Calculated properties

Q: What does PBE+D3(BJ) give for Hf2SnPtS8 (P2/m) (-1.6% uniaxial strain along [100])?
A: The d_max from Hf to its first coordination shell is 2.543 Å and the mean strain normal to the load axis is 0.373 %.

Q: What does PBEsol give for Na4TeO5 (P-1)?
A: The V/N is 12.3 Å^3/atom.
Experiment gives it a volume of 11.88 Å³/atom (diffraction).